{"compound": "trigonal RbTi2N3", "space_group": "P-3m1", "method": "DFT-PBEsol", "volume [Å³/atom]": 12.0}
{"compound": "α-vanadium hemicarbide", "method": "DFT (r2SCAN)", "volume [Å³/atom]": 10.8, "measured": "volume 10.99 Å³/atom (diffraction)"}
{"compound": "Ta2Si", "space_group": "I4/mcm", "method": "r²SCAN+rVV10", "share of sunlight that a flat surface absorbs [%]": 45, "plasmonic quality −ε1/ε2 at 633 nm": 0.00, "reflectance at 633 nm [%]": 50, "transmittance of daylight through a film 10 nm thick [%]": 20, "contrast of the reflectance between polarisations at 633 nm [points]": 12, "ratio of the second-greatest to the greatest of the three principal plasma energies": 0.79}
{"compound": "cubic cadmium hexafluorozirconate (CdZrF6)", "space_group": "Fm-3m", "method": "r²SCAN, of the electrons alone, at long wavelengths", "refractive index": 1.430, "birefringence": 0.000}